DFT results

| crystal | space group | system | method | remark | highest Γ-point phonon frequency [cm⁻¹] | measured |
|---|---|---|---|---|---|---|
| BiIn$_6$SbTe$_4$ | C2/m | - | SevenNet-l3i5 (machine-learned potential) | without LO-TO splitting | 109 | - |
| cesium tribromogermanate | Pnma | - | r2SCAN | without LO-TO splitting | 211 | CsGeBr3 (R3m): highest zone-centre phonon = 160 cm⁻¹ (powder, unpolarised Raman) |
| NaYAs2O7 | C2 | -2% uniaxial strain along [100] | PBEsol | without LO-TO splitting | 882 | - |
| Zn4InGaO7 | P63/mmc | -2.4% biaxial strain in the (11-20) plane | r2SCAN | without LO-TO splitting | 666 | - |
| D022 VPt3 | I4/mmm | - | HSEsol | without LO-TO splitting | 213 | - |
| Ta$_2$MgS$_6$ | C2/m | - | MACE-MPA-0 (machine-learned potential) | without LO-TO splitting | 443 | - |
| WAlGaO$_6$ | P-31c | - | r2SCAN+D3(BJ) | without LO-TO splitting | 840 | - |
| zinc orthosilicate | I-42m | - | rigid-ion Morse (force field) | without LO-TO splitting | 879 | - |